formula	symmetry	case	expt.	method	volume [Å³/atom]
monoclinic Al6 As1 P5	Pm, no. 6	-	-	PBEsol	20.9
tetragonal KSbF6	P42/mcm, no. 132	10 GPa	-	PET-OMat-S (machine-learned potential)	13.9
10H-SiC	P3m1, no. 156	ε_[1-100] = +3.6%, uniaxial	unstrained SiC (P3m1): volume 10.34 Å³/atom (diffraction)	PBE	10.8
IrRh2Sn	I4/mmm	+3.6% uniaxial strain along [001]	-	MACE-MPA-0 (machine-learned potential)	15.5
Sr2NbZrO6	P4/mmm	-	-	SevenNet-l3i5 (machine-learned potential)	14.2
hexagonal ZnTe	P63mc, no. 186	-	volume 27.59 Å³/atom (diffraction)	PBE	29.4
colquiriite-type LiCaCrF6	-	spin-unpolarized	-	PBEsol	12.1
cubic ReO3	-	+1.5% biaxial strain parallel to (110)	unstrained ReO3 (Pm-3m): volume 13.02 Å³/atom (diffraction)	PET-OMat-S (machine-learned potential)	13.9